First-principles data

DFT-PBE predicts that MgCuO2 (space group P-6m2) has a formation enthalpy of -1.59 eV atom⁻¹.
DFT-HSE06 predicts that Si$_3$P$_4$ (space group P6$_3$) has a calculated band gap of 0.87 eV.
DFT-PBEsol predicts that Pb2ZrTiO6 (space group Pmm2) has a volume per atom of 13.6 A^3/atom.
PET-OMat-S (machine-learned potential) gives SnO (space group Fm-3m) a volume per atom of 16.8 A^3/atom. As measured, SnO (P4/nmm) has a volume of 17.46 Å³/atom (diffraction).
revPBE+D3(BJ) predicts that K2AgInCl6 (space group Fm-3m) has a volume per atom of 27.9 A^3/atom.
DFT-PBEsol predicts that ordered TiTa$_{0.5}$Nb$_{0.5}$Co$_4$ (space group R3m) (at 5 GPa) has a ΔV/V$_0$ of -1.903 %.
HSE06@PBE gives ordered In$_{0.5}$Ga$_{0.5}$AlS$_3$ (space group R3) a calculated band gap of 2.64 eV.
MACE-MPA-0 (machine-learned potential) predicts that SrBaOsO4 (space group I4mm) has a volume per atom of 14.8 A^3/atom.